Benchmark for C5H6O3 (P21/c)

Volume. Calculations give 8.95 Å³/atom with r2SCAN+rVV10. Experiment gives 9.47 Å³/atom (100 K, diffraction).